formula, space group, case, method, cell volume per atom [Å³ per atom], experimental value
HfZr3S2Se6, Pm, -3% uniaxial strain along [010], PBE+D3(BJ), 23.2, -
Ba2LaTaO6, No. 25, -, PBEsol, 17.7, -
Hf2ZrSnO8, No. 1, +1.6% [001] uniaxial strain, vdW-DF-C09, 11.8, -
Mg2Bi, No. 191, -, RPBE+SOC, 27.7, -
TiWO5, No. 38, -, LDA, 12.6, -
SnGeBi2Te5, No. 160, +2.4% isotropic strain within the (0001) plane, rev-vdW-DF2, 33.9, -
Sr2HfNbO6, No. 123, -, LDA, 13.1, -
HfVO4, No. 115, -, PET-OMat-S (machine-learned potential), 10.5, -
ilmenite-type MnNiO3, -, +0.8% isotropic strain within the (0001) plane, PBEsol, 9.2, -
Zn5HgSe5Te, No. 156, -, Stillinger-Weber (force field), 24.6, -
2H-SnS2, P-3m1, +2% uniaxial strain along [1-100], PET-OMAD-S+D3(BJ) (machine-learned potential), 21.1, -
HfZrN2, No. 187, -0.5% [1-100] uniaxial strain, LAK, 12.1, -
CoFeB, Ima2, -, BLYP, 9.4, -
SiGe, No. 40, -, Tersoff (force field), 21.3, -
TaNb2VO10, P-4, -2.4% biaxial strain in the (001) plane, PBEsol, 13.1, -
CsRbHfCl6, F-43m, -, PBE, 32.9, -
YScGaN3, No. 156, -, r2SCAN+D3(BJ), 11.6, -
ferroelectric lithium metaniobate, -, -, rSCAN, 10.7, volume 10.55 Å³/atom (diffraction)
MgCd3Zn2O6, No. 8, +0.8% isotropic strain within the (001) plane, PBE, 14.4, -
InGaN2, No. 156, -, GFN1-xTB (tight binding), 15.0, -
SnSi, No. 51, -1% isotropic strain within the (010) plane, MACE-MPA-0 (machine-learned potential), 26.8, -
AlBP2, P-4m2, -, r2SCAN, 15.8, -
SnSi3C4, No. 215, -0.8% [111] uniaxial strain, r2SCAN, 11.5, -
ThRu2Si2, No. 139, -, PBEsol, 16.9, -
In2SeS, No. 6, -2% [100] uniaxial strain, PBE+D3(BJ), 27.5, -
BaSrMnWO6, F-43m, at 4 GPa, SevenNet-0 (machine-learned potential), 13.7, -
TaMoC2, R-3m, +2.4% biaxial strain in the (10-10) plane, PET-OMat-S (machine-learned potential), 11.1, -
BaI2, Pnma, -, r2SCAN, 43.2, volume 42.18 Å³/atom (diffraction)
SnSi7C8, No. 8, -4.5% [001] uniaxial strain, PBE, 10.8, -
AlB7P8, No. 187, 6 GPa, r2SCAN+D3(BJ), 14.7, -
CuAu-ordered InGaP2, -, -, GFN1-xTB (tight binding), 24.1, -
WC-type niobium(III) nitride, No. 187, -, PBEsol, 10.6, volume 10.44 Å³/atom (diffraction)